First-principles data

With HSE06 + spin-orbit coupling, we obtain for rhombohedral CdInPSe [R3m] an intrinsic carrier concentration at 900 K of 5.5e+15 per cm³.

With DFT (r2SCAN), we obtain for trigonal MgHgS$_2$ [P3m1] (for T = 300 K) a κ-weighted median phonon group velocity for transport along the least conductive direction of 1.9 km s⁻¹ and a median phonon scattering time for heat-carrying modes in the direction of poorest heat conduction of 58 ps.

With HSE06 + spin-orbit coupling, we obtain for rhombohedral CdInPS [R3m] an intrinsic Seebeck coefficient at 900 K of -542 μV K⁻¹.

Calculations on monoclinic Na$_3$Ca$_2$WO$_6$ [C2/m] (for T = 300 K) with r²SCAN+U yield an isochoric heat capacity Cv of 2.67 MJ/(m³ K).

Calculations on tugtupite (Na$_4$BeAlSi$_4$O$_{12}$Cl) with DFT (r2SCAN) yield a minimum Si–O interatomic distance of 1.59 angstrom, a minimum Be–O interatomic distance of 1.63 angstrom, a minimum Al–O interatomic distance of 1.75 angstrom, a minimum Na–O interatomic distance of 2.29 angstrom and a minimum Na–Cl interatomic distance of 2.70 angstrom.

Calculations on tetragonal InS (indium monosulfide) [I4/mmm] with HSE06 + spin-orbit coupling yield a S$_{undoped}$(300 K) with DOS scattering of 216 μV K⁻¹, a S$_{undoped}$(600 K) with DOS scattering of 52 μV K⁻¹ and a S$_{undoped}$(900 K) with DOS scattering of -17 μV K⁻¹.

With r²SCAN+U, we obtain for hexagonal Ba$_3$Mn$_2$ZrO$_9$ [P6$_3$/mmc] an average frequency weighted by the Ba partial VDOS of 107 cm^-1, an average frequency weighted by the Mn partial VDOS of 339 cm^-1, an average frequency weighted by the Zr partial VDOS of 232 cm^-1 and an average frequency weighted by the O partial VDOS of 405 cm^-1.

With DFT (r2SCAN), we obtain for CaAg2O4 [I41/a] (at 300 K) a κ$_{ph}$ of 11 W/(m·K), a lattice contribution to thermal conductivity in the isotopically pure limit of 11 W/(m·K), a lattice thermal conductivity including grain-boundary scattering (100 nm grains) of 6.8 W/(m·K), a lattice contribution to the thermal diffusivity of 4.4 mm²/s, an isochoric heat capacity Cv of 2.59 MJ/(m³ K) and a heat-capacity-weighted mean anharmonic linewidth relative to frequency (%) of 1.1.

Calculations on n-type carriers in rhombohedral La$_2$CoAlO$_6$ [R$\bar{3}$] with HSE06 + spin-orbit coupling yield a S (900 K, doping 1e+18 cm⁻³) of -752 μV K⁻¹, a S (900 K, doping 1e+19 cm⁻³) of -553 μV K⁻¹, a S (900 K, doping 1e+20 cm⁻³) of -356 μV K⁻¹ and a S (900 K, doping 1e+21 cm⁻³) of -168 μV K⁻¹.

Calculations on β-silver telluride with r²SCAN + spin-orbit coupling (remark: The undoped crystal's own electrons and holes change the coefficient by 10 μV/K or more up to 10²⁰ per cm³ at 300 K, up to 10²⁰ at 600 K and up to 10²⁰ at 900 K, and the second set's often at heavier doping and lower temperature too. Those values hang on the overlap, and on giving electrons and holes the same relaxation time. r2SCAN can close a real gap. HSE06 gives these bands a gap of 0.03 eV) yield an intrinsic carrier concentration at 300 K of 1.1e+19 per cm³, an intrinsic carrier concentration at 600 K of 2.5e+19 per cm³ and an intrinsic carrier concentration at 900 K of 4.4e+19 per cm³.

With DFT (r2SCAN), we obtain for SrSi2O5 [Cmce] (at 300 K) a median heat-carrier MFP of 25 nm, a median group velocity of heat-carrying phonons of 3.6 km s⁻¹ and a median relaxation time τ of the heat carriers of 7.3 ps.

With DFT (r2SCAN), we obtain for Ca3SeO6 [R-3] a mean atomic volume of 13 Å3/atom.

With DFT (r2SCAN), we obtain for tetragonal Mn$_2$FeB$_2$ [P4/mbm] a magnetic polarization J of 1.71 T and a DOS spin polarization at E$_F$ of 43 %.

With HSE06 + spin-orbit coupling, we obtain for free holes in orthorhombic SrGeSe$_2$ [Pmc2$_1$] a S (900 K, doping 1e+18 cm⁻³) of 664 μV K⁻¹, a S (900 K, doping 1e+19 cm⁻³) of 481 μV K⁻¹, a S (900 K, doping 1e+20 cm⁻³) of 292 μV K⁻¹ and a S (900 K, doping 1e+21 cm⁻³) of 136 μV K⁻¹.

With DFT (r2SCAN), we obtain for CaLaNS [R3m] (remark: signs depend on the cell's orientation) an electronic term of the EO tensor element r$_{22}$ of -0.84 pm/V, an electronic term of the EO tensor element r$_{33}$ of 0.17 pm/V, an electronic term of the EO tensor element r$_{13}$ of 0.64 pm/V and an electronic term of the EO tensor element r$_{51}$ of 0.70 pm/V.

Measurements on Yb2Ti2O7 (Fd-3m) find a density of 7310 kg/m³. Calculations on pyrochlore ytterbium titanate with DFT (r2SCAN) yield an energy above the convex hull of 0.0 meV atom⁻¹, an E$_{coh}$ per atom of 6.47 eV/atom, a theoretical density of 7.32 g/cm3 and a ΔH$_f$ (incl. SOC) of -3.463 eV/atom.

Calculations on trigonal LaPdSbO$_6$ [P312] with DFT (r2SCAN) (remark: signs depend on the cell's orientation) yield a d14 coefficient of -4.5 pC/N and a d22 coefficient of -4.4 pC/N.

Calculations on tetragonal Sr$_3$GeO$_5$ [P4/ncc] with DFT (r2SCAN) yield a minimum Ge–O interatomic distance of 1.76 angstrom and a minimum Sr–O interatomic distance of 2.44 angstrom.

With r²SCAN+rVV10, we obtain for monoclinic Rb$_2$Pb$_3$I$_8$ [C2/m] (remark: without LO-TO splitting) a highest phonon wavenumber at q = 0 (without LO–TO splitting) of 110 cm^-1.

Calculations on free holes in kaolinite Al$_2$Si$_2$O$_5$(OH)$_4$ with r²SCAN + spin-orbit coupling (remark: The holes are so heavy that they may hop rather than move in bands, which the calculation assumes) yield a S (900 K, doping 1e+18 cm⁻³) of 845 μV K⁻¹, a S (900 K, doping 1e+19 cm⁻³) of 646 μV K⁻¹, a S (900 K, doping 1e+20 cm⁻³) of 448 μV K⁻¹ and a S (900 K, doping 1e+21 cm⁻³) of 249 μV K⁻¹.

With DFT (r2SCAN), we obtain for tetragonal LaCoSi$_3$ [I4mm] a √⟨u²⟩ per Cartesian component for La at 0 K of 0.033 angstrom, a √⟨u²⟩ per Cartesian component for Co at 0 K of 0.038 angstrom and a √⟨u²⟩ per Cartesian component for Si at 0 K of 0.051 angstrom.

In experiments on SrTi2O5 (Cmm2), the volume is 24.65 Å³/atom (diffraction). With DFT (r2SCAN), we obtain for orthorhombic SrTi$_2$O$_5$ [Cmcm] a mean atomic volume of 12 Å3/atom.

With DFT (r2SCAN), we obtain for orthorhombic Y$_2$GeO$_5$ (yttrium oxyorthogermanate) [Pnma] an rms displacement of O along the a axis at 298 K of 0.078 angstrom, a square root of the b-axis mean-square displacement of O at 298 K of 0.071 angstrom and a 298 K rms displacement ⟨u_c²⟩^(1/2) of oxygen atoms of 0.080 angstrom.

With DFT (r2SCAN), we obtain for orthorhombic Ti$_3$Sn a minimum Ti–Ti interatomic distance of 2.71 angstrom and a minimum Ti–Sn interatomic distance of 2.86 angstrom.